Calculated properties

beta-MgMoO4 in C2/m, Zr substituting for Mo (site 1 of 2), 1 in 4 / HSEsol / theoretical widest gap near the Fermi level 2.240 eV / theoretical gap between filled and empty levels 2.001 eV / net spin moment of the cell 2 μB / largest spin moment on one atom 0.822 μB [observed: undoped MgMoO4 (C2/m): band gap = 4.97 eV (single crystal, optical absorption edge)]